Computed values

Q: What does HSE06+D3 give for RhPCl2 (space group P3m1)?
A: The a-axis lattice constant is 3.465 Å, the lattice constant c is 7.701 Å, the crystallographic density Dx is 4.247 g/cm³, the average distance from each atom to its closest neighbor is 2.195 Å and the mean interlayer d-spacing is 7.701 Å.

Task: estimate the r2SCAN meta-GGA result for a selenium atom occupying a bromine lattice site (next to 1 Li) in LiSnBr3 (space group P-1) (1 in every 18 substituted).
Answer: a-axis lattice constant 4.451 Å, lattice parameter b 6.943 Å, lattice constant c 10.13 Å and relative change in volume per atom -2.718 %

Task: estimate the r2SCAN meta-GGA result for a sheet of Zn2In2S5.
Answer: a-axis lattice constant 3.869 Å and separation of the outermost nuclei along the surface normal 12.65 Å

Q: What does r2SCAN meta-GGA give for InGa4AlSb6 (space group Cm)?
A: The a-axis lattice constant is 7.576 Å, the lattice parameter b is 13.12 Å and the lattice constant c is 7.216 Å.

Task: estimate the r2SCAN+D3(BJ) result for BaSe2O5 (space group C2/c).
Answer: a-axis lattice constant 14.77 Å, lattice parameter b 4.831 Å and lattice constant c 9.239 Å

Task: estimate the r2SCAN meta-GGA result for MgCdZn2O4 (space group Amm2).
Answer: a-axis lattice constant 3.321 Å, lattice parameter b 7.856 Å and lattice constant c 8.274 Å

Q: What does r2SCAN meta-GGA give for La3Cu2Al3 (space group P2_1/m)?
A: The a-axis lattice constant is 4.662 Å, the lattice parameter b is 15.19 Å and the lattice constant c is 5.696 Å.

In experiments on Li (R-3m), a = 3.101, c = 22.765 Å (20 K, diffraction). In experiments on Li (Im-3m), the density is 0.534 g/cm³ (specific gravity).
Q: What does r2SCAN meta-GGA give for 9R Li (space group R-3m)?
A: The a-axis lattice constant is 3.075 Å, the lattice constant c is 22.37 Å, the crystallographic density Dx is 0.566 g/cm³, the average distance from each atom to its closest neighbor is 3.053 Å and the shortest interatomic distance is 3.053 Å.

Q: What does r2SCAN meta-GGA give for a silicon atom occupying an arsenic lattice site in Ga4NP2As (space group P-4m2) (1 in every 4 substituted)?
A: The a-axis lattice constant is 3.718 Å, the lattice constant c is 10.53 Å, the average bond length at the dopant site (4 nearest neighbors) is 2.370 Å and the relative change in volume per atom is -0.244 %.

Task: estimate the r2SCAN meta-GGA result for Cd3Zn3Se5Te (space group Cm).
Answer: a-axis lattice constant 14.06 Å, lattice parameter b 4.220 Å and lattice constant c 11.93 Å

Q: What does r2SCAN meta-GGA give for PdCo7Si2Ge2 (space group Pm)?
A: The a-axis lattice constant is 5.063 Å, the lattice parameter b is 3.789 Å and the lattice constant c is 7.136 Å.

Q: What does r2SCAN meta-GGA give for a molybdenum atom occupying a hafnium lattice site (next to 6 Hf and 8 Mn) in Hf3Mn2Ir (space group P4/mmm) (8.33% Mo-doped)?
A: The a-axis lattice constant is 3.160 Å, the lattice constant c is 9.524 Å, the average bond length at the dopant site (14 nearest neighbors) is 2.865 Å and the relative change in volume per atom is -1.891 %.